Task: estimate the GW (G0W0 from PBEsol) result for half-Heusler titanium cobalt antimonide (-3% (111) biaxial strain, out-of-plane dimension fixed).
Answer: calculated band gap E$_{g}$ 1.45 eV

Task: estimate the HSE06@PBE result for In$_{4}$P$_{3}$As [Cm, #8] (under biaxial strain of +1% in the (001) plane).
Answer: calculated band gap E$_{g}$ 0.88 eV

Q: What does LDA (VWN) give for rammelsbergite (NiAs2) [Pnnm] (+2.4% biaxial strain in the (001) plane)?
A: The calculated band gap E$_{g}$ is 0.00 eV.
In experiments on unstrained NiAs2 (β, rammelsbergite, marcasite type, Pnnm), the band gap is 0.05 eV (ceramic, approximate thermal gap from 400-500 K data, sintered sample, resistivity versus temperature).

Q: What does HSE06@PBE give for GeBi$_{3}$SbS$_{7}$ [P3m1, #156] (under biaxial strain of -1% in the (0001) plane)?
A: The calculated band gap E$_{g}$ is 0.99 eV.

Task: estimate the PBE+D3 result for Ag$_{2}$SeP [R$\bar{3}$m, #166].
Answer: calculated band gap E$_{g}$ 0.00 eV

Task: estimate the HSEsol result for an isolated sheet of CdI$_{2}$ (cadmium iodide).
Answer: calculated band gap E$_{g}$ 3.44 eV

Task: estimate the GGA-PBE result for Ag$_{8}$O$_{3}$S [P$\bar{4}$2m, #111].
Answer: calculated band gap E$_{g}$ 0.21 eV

Task: estimate the HSE result for In$_{3}$GaN$_{4}$ [P1, #1] (Cm configuration, 42% heteroatomic pairs).
Answer: calculated band gap E$_{g}$ 1.02 eV

Q: What does HSE06@PBE give for Nowotny–Juza lithium zinc phosphide (+1% [001] uniaxial strain)?
A: The calculated band gap E$_{g}$ is 1.89 eV.
As measured, unstrained LiZnP (F-43m) has a band gap of 2.12 eV (95 K).

Task: estimate the PBEsol0 result for InAl$_{3}$N$_{4}$ [Pm, #6].
Answer: calculated band gap E$_{g}$ 3.88 eV

Task: estimate the r²SCAN result for Fe$_{3}$RhN [Pm$\bar{3}$m, #221] (under biaxial strain of -1.6% in the (111) plane).
Answer: calculated band gap E$_{g}$ 0.00 eV

Q: What does GW (G0W0 from PBE) give for h-boron nitride [P6$_{3}$/mmc, #194] (under biaxial strain of +1% in the (0001) plane)?
A: The calculated band gap E$_{g}$ is 4.97 eV.
In experiments on unstrained BN (hexagonal, P63/mmc), the band gap is 6.5 eV (approximate value).

Task: estimate the HSE06@PBE result for GeC$_{2}$O$_{6}$ [C2, #5].
Answer: calculated band gap E$_{g}$ 6.19 eV

Q: What does GW (G0W0 from PBE) give for GeSi$_{3}$ [R3m, #160] (under biaxial strain of +1.5% in the (0001) plane)?
A: The calculated band gap E$_{g}$ is 0.97 eV.

Q: What does HSE06@PBE give for Ga$_{4}$TeSe$_{3}$ [P3m1, #156] (+0.75% [11$\bar{2}$0] uniaxial strain)?
A: The calculated band gap E$_{g}$ is 0.75 eV.

Task: estimate the GGA-PBE result for SrHgTe2 [R-3m] (remark: doubtful: the gap is so narrow that the bands may be crossed or inverted).
Answer: calculated band gap E$_{g}$ 0.09 eV

Task: estimate the GGA-PBEsol result for CsCaI$_{3}$ (cesium calcium iodide) [Pnma, #62] (with the lattice vectors of RbCaI$_{3}$).
Answer: calculated band gap E$_{g}$ 3.33 eV

Task: estimate the rev-vdW-DF2 result for Ge2BiSb3S8 [Cm].
Answer: calculated band gap E$_{g}$ 0.00 eV

Task: estimate the r²SCAN result for an isolated sheet of BaIn$_{2}$Te$_{4}$ (with the lattice vectors of BaBi$_{2}$Te$_{4}$).
Answer: calculated band gap E$_{g}$ 1.01 eV

Task: estimate the HSE06@PBE result for Cd$_{2}$SSe [I2$_{1}$2$_{1}$2$_{1}$, #24] (under biaxial strain of +2% in the (001) plane).
Answer: calculated band gap E$_{g}$ 1.46 eV

Q: What does optB88-vdW give for Ba$_{2}$HgCdO$_{4}$ [P4/mmm, #123]?
A: The calculated band gap E$_{g}$ is 0.00 eV.

Task: estimate the GGA-PBE result for Ni2GeSi [Pmc21] (-1% biaxial strain in the (010) plane).
Answer: calculated band gap E$_{g}$ 0.00 eV

Q: What does GFN1-xTB (tight binding) give for Pt$_{3}$S$_{2}$Se$_{4}$ [Cm, #8] (under uniaxial strain of +2% in the [001] direction, other dimensions fixed) (remark: doubtful: it relaxed to a cell whose proportions differ from the given one's by over 8%)?
A: The calculated band gap E$_{g}$ is 0.00 eV.

Task: estimate the GW (G0W0 from PBE) result for 2H-gallium(II) sulfide (under biaxial strain of -1.5% in the (0001) plane).
Answer: calculated band gap E$_{g}$ 2.49 eV
Experiment gives unstrained GaS (P63/mmc) a band gap of 2.5 eV.

Q: What does LDA give for NiFe [C2/m, #12] (+1.5% (100) biaxial strain, out-of-plane dimension fixed)?
A: The calculated band gap E$_{g}$ is 0.00 eV.

Q: What does r²SCAN give for BaIn$_{2}$P$_{2}$ [P6$_{3}$/mmc, #194]?
A: The calculated band gap E$_{g}$ is 0.43 eV.

Task: estimate the GW (G0W0 from PBE) result for tetragonal perovskite lead titanate (+1.6% [001] uniaxial strain).
Answer: calculated band gap E$_{g}$ 3.40 eV

Q: What does LDA give for ScFeGe [P-62m] (+0.5% biaxial strain in the (10-10) plane)?
A: The calculated band gap E$_{g}$ is 0.00 eV.

Q: What does GGA-PBE give for HfZrO$_{4}$ (HZO) [I4$_{1}$/a, #88]?
A: The calculated band gap E$_{g}$ is 4.35 eV.

Task: estimate the RPBE result for Rb2VCS [P-6m2].
Answer: calculated band gap E$_{g}$ 0.00 eV

Q: What does PBE+D2 give for AgAlSi$_{2}$N$_{4}$ [I$\bar{4}$, #82]?
A: The calculated band gap E$_{g}$ is 1.70 eV.

Task: estimate the HSE03 result for Ti$_{2}$SeS [P$\bar{6}$m2, #187].
Answer: calculated band gap E$_{g}$ 0.00 eV